First-principles data

We ran HSE06+D3 on 3R-MoSe2 (-2% [0001] uniaxial strain) and found that its volume is 19.8 Å³ per atom. We ran PBEsol on the Hf-Ni-Ga compound Hf4NiGa (P4/mcc) and found that its volume is 18.3 Å³ per atom. When Ni3AuAl2 (P6/mmm) is calculated with r2SCAN, the volume is 14.4 Å³ per atom. When C1 S14 (R-3m) is calculated with r²SCAN+D3(BJ), the volume is 25.4 Å³ per atom. Experiment gives it a volume of 25.30 Å³/atom (diffraction). When In4GaN5 (I-4) (+2.4% biaxial strain in the (001) plane) is calculated with HSE06, the volume is 14.8 Å³ per atom. When Ni2PdCuIn8 (P422) is calculated with PBEsol, the volume is 18.7 Å³ per atom. We ran r²SCAN+D3(BJ) on ordered InSe0.5S0.5 (P-6m2) ((0001) biaxial strain, ε = -1%) and found that its volume is 27.7 Å³ per atom. We ran r2SCAN on the Co-Pt-Pd-Ni compound Co4PtPd2Ni3 (P4mm) and found that its volume is 12.2 Å³ per atom. We ran r2SCAN on the Ti-Ta compound TiTa7 (P4/mmm) (+2% [001] uniaxial strain) and found that its volume is 18.1 Å³ per atom. We ran PBEsol on Ba2 Bi1 Cu2 F2 Sb1 (P4mm) and found that its volume is 22.6 Å³ per atom. We ran r2SCAN on HfZrTa4Mo2C6 (Pm) and found that its volume is 12.4 Å³ per atom. We ran PBEsol on titanium cobalt silicide (Ti3Co2Si3) (Cmcm) (+1.2% [010] uniaxial strain) and found that its volume is 13.3 Å³ per atom.